Formula & Space group & Case & Theory & Atomic volume [A^3/atom] & measured \\
\hline
LaGa2 & P6/mmm, no. 191 & - & PBE & 24.3 & volume = 23.79 Å³/atom (diffraction) \\
ordered PbSe0.75S0.25 & Pm-3m, no. 221 & - & PBEsol & 27.8 & - \\
ordered Ge0.25Si0.75 & P3m1, no. 156 & uniaxial strain ε = -1.5% along [0001] & Tersoff (force field) & 20.5 & - \\
zirconium & Fm-3m, no. 225 & - & PBEsol & 22.2 & Zr (Im-3m): volume = 23.72 Å³/atom (diffraction) \\
alpha-elemental tin & - & - & PBE & 37.3 & volume = 34.19 Å³/atom (diffraction) \\
rock-salt calcium monosulfide & Fm-3m, no. 225 & (001)-plane biaxial strain: +1.5% & PBE & 24.0 & unstrained CaS (Fm-3m): volume = 23.03 Å³/atom (diffraction) \\
BN & F-43m & at 10 GPa & PET-OMAD-S (machine-learned potential) & 5.7 & BN (F-43m) at ambient pressure: volume = 5.91 Å³/atom (diffraction) \\
ordered Ga0.5Al0.5Sb & P-4m2, no. 115 & at p = 2 GPa & PET-OMAD-S+D3(BJ) (machine-learned potential) & 26.9 & - \\